According to GW (G0W0 from PBE), S in R-3 has a calculated band gap of 3.32 eV. In experiments on S (Fddd), the band gap is 2.5 eV.
At the DFT-HSE06 level, LuNbO4 in P-4m2, No. 115 (pressurized to 5 GPa) shows a calculated band gap of 2.95 eV.
According to DFT (LDA), Al4HfTiO10 in Amm2 (+2.4% biaxial strain in the (001) plane) has a calculated band gap of 3.05 eV.
At the revPBE level, KAgCl2 in Cm, No. 8 shows a calculated band gap of 2.25 eV.
According to PBE+D3(BJ), a freestanding sheet of InGaS2 (with the lattice vectors of InGaSe2) has a calculated band gap of 1.12 eV.
According to DFT-HSE06, HfSSe in C2/m has a calculated band gap of 1.09 eV.
According to GW (G0W0 from PBE), SnGe2SiO8 in C2, No. 5 (+3% biaxial strain parallel to (100)) has a calculated band gap of 5.51 eV.
At the WC level, AgFeO2 in R-3m, No. 166 shows a calculated band gap of 0.00 eV. When AgFeO2 (R-3m) is measured, the optical gap is 1.82 eV (3-layer polytype, powder, diffuse reflectance).
At the DFT-PBE level, HfGeSi2O8 in I-4m2 (-0.8% biaxial strain in the (001) plane) shows a calculated band gap of 1.37 eV.
At the GW (G0W0 from PBE) level, zinc-blende AlP in F-43m shows a calculated band gap of 2.37 eV. Measurements on it find a band gap of 2.43 eV.
According to DFT-PBEsol, In5AlN6 in R3, No. 146 has a calculated band gap of 0.26 eV.
At the DFT-PBE level, In2AlN3 in P-3m1, No. 164 shows a calculated band gap of 0.92 eV.